DFT results

RuIr4Co3 (P4/mmm), (110) surface, 9.3 Å film by r2SCAN (remark: doubtful) → net magnetization 0.97 Bohr magnetons per atom
Sr2AsBr (I41/amd, No. 141) by PBEsol → heat of formation -1.64 eV per atom
ZrNi2Al5 (I4/mmm, No. 139), substitutional Ti impurity at the Zr site, 1 in every 5 substituted by PET-OMAD-S (machine-learned potential) → substitution energy 0.51 eV
Cr (Pm-3n), (001) surface, 10.7 Å film by r2SCAN → electron work function 4.90 eV [experiment: Cr (Im-3m): work function 4.4 eV (Richardson-Dushman fit, thermionic emission)]
Mn3Ir (Pm-3m) by PBEsol+DMFT → largest lasting magnetic moment of any d shell in the paramagnetic regime 0.968 Bohr magnetons, instantaneous d-shell moment (maximum over sites) 2.262 Bohr magnetons, quasiparticle mass enhancement 1/Z 2.200
BaAgCuSb2 (P4/nmm, No. 129), neutral missing Sb atom (4-fold site), supercell of 30 atoms by PBEsol → D(E) averaged from about 0.4 eV below to about 0.4 eV above EF 0.325 states/eV per atom
Ta2Al, (101)-oriented slab, ~10 Å thick by WC → D(E) averaged from about 0.2 eV below to about 0.2 eV above EF 0.837 states/eV per atom
BaPd2Au (R-3m), (11-20) surface, 4.6 Å film by r2SCAN → average nearest-neighbor distance 2.762 Å, film thickness measured between the outermost atomic centers 2.471 Å, closest atom–atom distance 2.687 Å
ordered HfTa2.5Nb0.5C4 (R3m, No. 160), substitutional Zr impurity at the Hf site (site 2 of 2), 25% Zr doping by r2SCAN+SOC → D(E) averaged from about 0.4 eV below to about 0.4 eV above EF 0.274 states/eV per atom
C40 CrSi2 (P6222), S substituting for Si, 1 in 18 by r2SCAN → substitution energy 2.80 eV
Mg4IrNiIn2 (P-6m2, No. 187), substitutional Mn impurity at the Mg site (next to 3 In, 3 Ir, 4 Mg and 1 Ni), 1 in every 16 substituted by r2SCAN → substitution energy 0.19 eV
MnAl6 (Cmcm), Au substituting for Al (site 1 of 3), 1 in 24 by HSE06 → substitution energy -0.11 eV
CaI2 (R-3m, No. 166), neutral missing I atom, 36-atom supercell, I-rich conditions by r2SCAN+D3(BJ) → formation energy E_f 4.15 eV
WRu3Si2(101) surface (P4/mmm, No. 123), d_slab = 11.0 Å by LDA → D(E) averaged from about 0.2 eV below to about 0.2 eV above EF 0.613 states/eV per atom
wolframite-type ScTaO4(110) surface (P2/c, No. 13), d_slab = 3.7 Å by MACE-MPA-0 (machine-learned potential) → surface energy per unit area 1.02 J/m^2
AlInBr6 (C2) by rev-vdW-DF2 → mean atomic volume 29.3 A^3/atom
Cr2NiB2 (P4/mbm), neutral Cr-on-Ni antisite, 40-atom cell, from the pure elements by HSE06 (remark: doubtful: it includes the strain energy of another functional's geometry) → formation energy E_f 0.12 eV
B1 YN, substitutional Cd impurity at the Y site, 1 in every 16 substituted by r2SCAN (remark: doubtful: the moment doesn't fit the electron count, so bands are partly filled on this k-mesh) → net spin magnetization integrated over the cell 0.777 Bohr magnetons, maximum atom-resolved spin moment 0.090 Bohr magnetons
NbPt9Zn2 (P4/mmm), Li substituting for Zn, 1 in 4 by N12 → substitution energy 0.35 eV
ThCd2 (P6/mmm, No. 191), substitutional In impurity at the Cd site, 4.17% In doping by HSE06 → D(E) averaged from about 0.4 eV below to about 0.4 eV above EF 0.580 states/eV per atom
CaSnO3 (R-3), (11-20) surface, 5.5 Å film by HSE06 → ionisation energy 6.99 eV [experiment: CaSnO3 (Pnma): ionisation energy 8.305 eV (film, 12 nm, in situ UPS)]
BaPtAuBiSb(100) surface (P21/m, No. 11), d_slab = 9.8 Å by HSE12s+SOC → electron work function 3.80 eV
Nb2W6Mo3 (C2/m), (110) surface, 4.4 Å film by HSE06 → D(E) averaged from about 0.2 eV below to about 0.2 eV above EF 0.680 states/eV per atom
V2CuPtPd12 (I4/mmm, No. 139) by PET-OMAD-S (machine-learned potential) → mean atomic volume 14.1 A^3/atom
cubic GaN, substitutional Te impurity at the Ga site, 1 in every 16 substituted by DD-r2SCANH → theoretical widest DOS gap near the Fermi level EF 1.731 eV, theoretical gap between the highest occupied and lowest unoccupied levels 0.000 eV [experiment: undoped GaN (cubic, F-43m): band gap 3.3 eV]
ScZrN (P3m1, No. 156), substitutional P impurity at the N site, 1 in every 9 substituted by SevenNet-0 (machine-learned potential) → substitution energy 1.95 eV
Sc4Cu2GaAl (R-3m), Pb substituting for Al, 1 in 4 by r2SCAN → substitution energy 0.03 eV
Hf5Ta2C7 (C2/m, No. 12), substitutional B impurity at the C site (site 4 of 4), 1 in every 21 substituted by HSE06 → D(E) averaged from about 0.4 eV below to about 0.4 eV above EF 0.172 states/eV per atom
Mg2Pt6B (P4/mmm, No. 123), neutral missing Pt atom (14-fold site), pure-element reservoirs, 36-atom supercell by r2SCAN+rVV10 → formation energy E_f 0.50 eV
Bi2Se2Te, substitutional P impurity at the Se site (6-fold site) in a sheet, 1 in every 14 substituted by r2SCAN → lattice constant a 4.227 Å, thickness d from the bottommost to the topmost atom 7.135 Å, average distance from the dopant site to its 6 nearest neighbors 2.982 Å, per-atom area change ΔA/A0 -0.540 %
WTi3C4(100) surface (I4/mmm, No. 139), d_slab = 10.7 Å by r2SCAN+SOC → theoretical electronic band gap 0.00 eV
VFePtPd(100) surface (I-4m2, No. 119), d_slab = 5.6 Å by r2SCAN+rVV10 (remark: doubtful: it includes the strain energy of another functional's geometry) → surface energy per unit area 2.75 J/m^2